First-principles data

reaction Al(N(CH3)2)(EtCp)* → Al(N(CH3)2)* + (EtCp)* on Al/Co-terminated CoAl(110) by harmonic transition-state theory on RPBE//rev-vdW-DF2 (remark: the program warned about an electronic state) -> log10 of the forward rate constant in s⁻¹ at 200 °C 12.5, log10 of the forward rate constant in s⁻¹ at 300 °C 12.8, log10 of the forward rate constant in s⁻¹ at 400 °C 13.0, base-10 logarithm of the per-site reverse rate constant in s⁻¹ at 300 °C and unit coverages 7.0
gas-phase dissociative electron attachment e⁻ + ZnCl2(OMe2) → ZnCl(OMe2) + Cl⁻ by B2GP-PLYP-D3(BJ)//ωB97X-D3(BJ) (remark: not checked against measurements) -> thermodynamic threshold energy at 0 K 1.09 eV
F on O's site in amorphous InGaZnO4 (cooled at 3 K/ps), at an O site originally bonded to In at 2.06 Å, In at 2.09 Å, In at 2.10 Å, Fermi level at the conduction band minimum, against ½F2 and ½O2 by hybrid DFT (HSE06) (remark: a learned potential made the glass; not checked against measurements; one site in one model) -> E_form, charge state +1 -0.89 eV, E_form, charge state -1 -0.27 eV
one extra H2O molecule (intact or dissociated into two OH groups) in amorphous In-Ga-Zn-O (In:Ga:Zn = 4:2:3), at a site beside a void where it rests at charge 0 as two hydroxyls, with O bonded to In at 2.21 Å, In at 2.24 Å, Zn at 2.44 Å, and O bonded to In at 2.17 Å, In at 2.21 Å, Fermi level at the conduction band minimum, against water vapour by HISS (remark: a learned potential made the glass; not checked against measurements, and a related check on crystals missed; without dispersion; one site in one model) -> E_form, charge state 0 -1.04 eV
clean (001) surface of C54-type TiSi2, reaction H2 → H* + H*, A = 1.57 nm², P = 10 Pa by transition-state theory on r2SCAN+rVV10 (remark: this method missed its lab check on barriers; assumes that the H is carried off; the slab has a lower form) -> log10(r_net / s⁻¹) per site at 150 °C, competing reactions neglected 3.7, log10(r_net / s⁻¹) per site at 250 °C, competing reactions neglected 3.5, log10(r_net / s⁻¹) per site at 350 °C, competing reactions neglected 3.4, log10(r_net / s⁻¹) per site at 450 °C, competing reactions neglected 3.3
gas-phase dissociative electron attachment e⁻ + TaCl5(NMe3) → TaCl5⁻ + NMe3 by r2SCAN-D4//ωB97X-D3(BJ) (remark: not checked against measurements) -> thermodynamic threshold energy at 0 K -1.37 eV
pair of neutral N and Tl atoms in vacuum, ΔE = E_pair − ΣE_atom, lowest electronic state identified by scalar-relativistic r2SCAN (remark: not checked against measurements; lacks spin-orbit coupling, which matters here) -> interatomic potential energy U(r) at r = 1.4 Å 7.863 eV, interatomic potential energy U(r) at r = 1.5 Å 4.156 eV, interatomic potential energy U(r) at r = 1.6 Å 2.001 eV, interatomic potential energy U(r) at r = 1.8 Å -0.496 eV, interatomic potential energy U(r) at r = 2 Å -1.367 eV
quartz (SiO2) (space group No. 154), complex of a vacancy on the silicon sublattice and hydrogen in an interstitial position (V_Si–H_i), charge 0, spin 1/2, about C1 symmetry, nucleus: O with 1 O at 1.33 Å, part of the defect and with the most spin by hybrid DFT (HSE06) -> isotropic ¹⁷O hyperfine constant A_iso -44.6 MHz, oxygen-17 anisotropic hyperfine constant b, defined by A∥ = a + 2b -122 MHz, ¹⁷O quadrupolar coupling constant C_Q 20.3 MHz, η_Q 0.52, N↑ − N↓ in the atom's Voronoi cell 0.727 electrons, s-orbital spin population in the atom's PAW sphere 0.010 electrons
beta-Si3N4 (space group No. 176), tin-for-silicon substitution (Sn_Si), defect charge q = 0, n_def = 1 × 10^20 cm^-3, orientation-averaged by r2SCAN + T-matrix and Boltzmann transport (remark: this method missed its lab check; may not be converged in the phonon mesh; this method makes the pure crystal's conductivity far too high) -> lattice thermal conductivity κ_L at 200 K 91.8 W/(m K), lattice thermal conductivity κ_L at 400 K 56.1 W/(m K), lattice thermal conductivity κ_L at 600 K 41.6 W/(m K)
monoclinic Ga2O3, iron-for-gallium substitution (Fe_Ga), lowest-energy configuration for each charge state by DFT (r2SCAN) (remark: the supercell may bias an open shell's anisotropy; not checked against measurements) -> P_min (q = 0), lowest principal value of the elastic dipole tensor P_ij (P > 0 for expansion) 1.9 eV, P_2 (q = 0), elastic dipole tensor eigenvalue with P_1 ≤ P_2 ≤ P_3 (positive for expansion) 2.2 eV, largest principal value of the elastic dipole tensor in charge state 0 (positive for lattice expansion) 2.2 eV
a 5-layer stack of MoS2 in AbA CaC AcA CbC BcB stacking, sites lettered from the bottom, anions in capitals by r2SCAN+rVV10 (remark: not checked against measurements) -> V_2 − V_1 (mean electrostatic potential at each layer's atoms, layers numbered from the bottom) 61.8 mV, upward e⁻ transfer (layer 1 → layer 2) -1.79 ×10¹² cm⁻², V_3 − V_2 (mean electrostatic potential at each layer's atoms, layers numbered from the bottom) 0.3 mV, upward e⁻ transfer (layer 2 → layer 3) 0.00 ×10¹² cm⁻², V_4 − V_3 (mean electrostatic potential at each layer's atoms, layers numbered from the bottom) -55.9 mV, upward e⁻ transfer (layer 3 → layer 4) 1.77 ×10¹² cm⁻²
Pt(CH2CHCH2)2 + AlCl3 → Pt(CH2CHCH2)Cl + Al(CH2CHCH2)Cl2 ligand-exchange transition state in the gas phase, singlet PES, step 1/2 by ωB97X-D3(BJ) -> absolute frequency of the imaginary mode 156 cm^-1, overall charge on the first reactant's atoms by Hirshfeld (stockholder) partitioning 0.42 e
Si, complex of a platinum substitutional and a tin substitutional (Pt_Si–Sn_Si), net magnetization 0 μB (q = 0), 1 μB (q = -1) by HISS (remark: the spin is unsure) -> ΔQ in the one-dimensional configuration coordinate diagram (0/-1) 1.82 amu^½ Å, largest single-atom relaxation between charge states 0 and -1 0.09 Å
NH3-assisted hydrolysis of the Si–F bond in Si(OH)3-F in aqueous solution, 3 additional explicit water molecules, 1 M etchant, associative pathway, not the lowest path found by PBE0-D3(BJ)/SMD//B3LYP-D4 (remark: this method missed its lab check) -> Gibbs free energy barrier at 25 °C (largest rise from the reactants or any preceding minimum) 38.8 kJ/mol
c-ZrO2 (110) slab in vacuum (Fm-3m, 5 cation layers), bare surfaces, constrained to its original symmetry by PBEsol on r2SCAN+rVV10 geometries (remark: not checked against measurements; keeps its phase only while its symmetry is held) -> E_surf (mean of both faces) 1.52 J/m2, E_rel (reference: bulk monoclinic P21/c) 834.2 meV per cation, magnitude of the vacuum-level offset between the two faces 0.00 eV
GaAs, titanium-for-gallium substitution (Ti_Ga) by DFT (r2SCAN) -> nearest-neighbor Ti-As distance (charge state +1) 2.48 Å, off-centre displacement of the Ti atom at charge +1 0.10 Å, nearest-neighbor Ti-As distance (charge state 0) 2.50 Å, off-centre displacement of the Ti atom at charge 0 0.10 Å, nearest-neighbor Ti-As distance (charge state -1) 2.50 Å, off-centre displacement of the Ti atom at charge -1 0.03 Å
4H-SiC (space group No. 186), complex of a germanium-for-silicon substitution and a vacancy on the carbon sublattice (Ge_Si–V_C), 4H polytype, charge +1, spin 1/2, on the hexagonal site of Si and the quasi-cubic site of C, about Cs symmetry, nucleus: Si with 3 C at 1.85 to 1.90 Å, with the most spin, mean of 2 alike by r2SCAN on HSE06 geometries -> N↑ − N↓ in the atom's Voronoi cell 0.164 electrons
Si–Si bond cleavage by aqueous F⁻ at the (100)-like Si(OH)2-Si edge site of the H-terminated Si10 cage cluster, 3 extra explicit H2O, [etchant] = 1 M, associative pathway by LC-ωPBE-D3(BJ)/SMD//B3LYP-D4 (remark: this method missed its lab check) -> Gibbs free energy barrier at 25 °C (largest rise from the reactants or any preceding minimum) 53.5 kJ/mol, log10(k_Eyring/s⁻¹) per bond at 25 °C with 1 mol/L etchant 3.4
amorphous Al2O3 with 7.2 OH per nm², reaction O-[C5H15N2Si]* + MoO2Cl2 → O-MoO2Cl* + [C5H15N2Si]Cl at a full inhibitor layer of tris(dimethylamino)(methyl)silane (bound by SiMe(NMe2)3 + H* → SiC5H15N2* + C2H7N; 1.8 per nm²), less one molecule per cell,, 1.11 nm² cell by rev-vdW-DF2//r2SCAN+rVV10 (remark: not checked against measurements; an unconfirmed saddle; one patch of a glass that a learned potential made; the slab has a lower form) -> transition-state energy relative to the separated reactants -0.19 eV, transition-state energy relative to the adsorbed state 1.04 eV
MnP-type IrSi (space group No. 62) by rev-vdW-DF2 (remark: has imaginary modes) -> atomic volume 14.3 Å³/atom [measured: volume = 13.99 Å³/atom (diffraction)]
amorphous In-Ga-O with In:Ga = 1:2, O atom (bonded to 3 Ga; 2.81 Å from the defect) at an O vacancy holding two H (charge 0; as two H on metals; the missing O was bonded to 1 In and 2 Ga; nearest metals Ga at 1.9 Å, In at 2.4 Å, In at 3.1 Å, Ga at 3.3 Å and Ga at 3.4 Å) by HSE06 on r2SCAN geometries (remark: such values missed their lab check; a learned potential made the glass; includes a lasting rearrangement of the glass) -> ¹⁷O quadrupolar coupling constant C_Q 6.42 MHz
gas-phase unimolecular decomposition of the SOBr cation to SO + Br⁺ by ωB97M-V//ωB97X-D3(BJ) (remark: not checked against measurements) -> 0 K dissociation energy 4.07 eV
the reaction SiHI* → SiI* + H* on Si-terminated Mo3Si(110) by harmonic transition-state theory on r2SCAN+rVV10//rev-vdW-DF2 (remark: the same calculation in rev-vdW-DF2 missed its lab check on barriers) -> log10 of the forward rate constant in s⁻¹ at 200 °C 11.1, log10 of the forward rate constant in s⁻¹ at 300 °C 11.4, log10 of the forward rate constant in s⁻¹ at 400 °C 11.7
layer of atomic H on the Si-terminated CoSi2(111) surface, H at a coverage of 10.1 × 10¹⁸ atoms m⁻² by BEEF-vdW on rescaled rev-vdW-DF2 geometries (remark: the same calculation in rev-vdW-DF2 missed its lab check on pure metals; the thin clean slab is slightly more stable with its upper planes slid) -> mean adsorption energy per H atom (H taken from gaseous ½ H2, negative if exothermic) -0.15 eV